DFT results

the (0 1 0) GaCsSe3 surface (P2_1/c) (12.8 Å film) was studied in vdW-DF-cx (remark: doubtful: it includes the strain energy of another functional's geometry), where its surface energy σ equals 0.23 J m-2. Ti2HfSiO8 (Pm) was studied in DFT (PBEsol), where its volume per atom equals 10.2 Å^3/atom. Within PBE+D3(BJ), the neutral Nb vacancy (VNb) (next to 6 Br) in NbPBr (P-6m2) (under -0.75% of biaxial strain in the (0001) plane, 24-atom cell, from the pure elements) is found to have a formation energy of 0.73 eV. The neutral Te vacancy (VTe) (next to 1 Ti and 2 Zr) in a sheet of ZrTiPTe2 (20-atom cell) was studied in DFT (PBE), where its density of states within about 0.4 eV of the Fermi energy equals 0.511 states/eV per atom. The (100) surface of tetragonal LaVO4 (I41/amd) (11.3 Å film) was studied in DFT (PBE), where its average nearest-neighbor distance equals 1.843 Å, its separation of the film's two opposite outermost atomic planes equals 10.04 Å and its separation of the closest pair of atoms equals 1.676 Å. Within DFT (PBE), InGa2Al2As5 (R3m) (remark: without LO-TO splitting) is found to have an ω_max(Γ) of 356 cm⁻¹. the (11-20) Hg5SSe4 surface (R3m) (4.3 Å film) was studied in r2SCAN meta-GGA, where its theoretical Eg^dir equals 1.403 eV. BAl2InSb2As2 (Amm2) was studied in DFT (PBEsol), where its BAl3Sb2As2–BIn3Sb2As2 mixing energy (Amm2 endmembers as reference) equals 14.77 meV/atom. MoSeTe (Pmma) was studied in GLLB-SC, where its effective mass of electrons equals 0.67 m_e. Within r2SCAN meta-GGA, substitutional Si on the As site (SiAs) (site 2 of 3) in Ga4As3Sb (R3m) (1 in 12) (remark: doubtful) is found to have a substitution energy of 1.30 eV. The (100) surface of CoB (Pnma) (7.6 Å film) was studied in DFT (PBEsol), where its density of states within about 0.2 eV of the Fermi energy equals 0.695 states/eV per atom. the (11-20) In3PAs2 surface (P3m1) (8.5 Å film) was studied in HSE06 hybrid DFT, where its theoretical Eg^dir equals 1.682 eV. In experiments on bulk In3PAs2 (alloy, F-43m), the band gap is 0.7 eV (0 K, transmission edge and photoluminescence).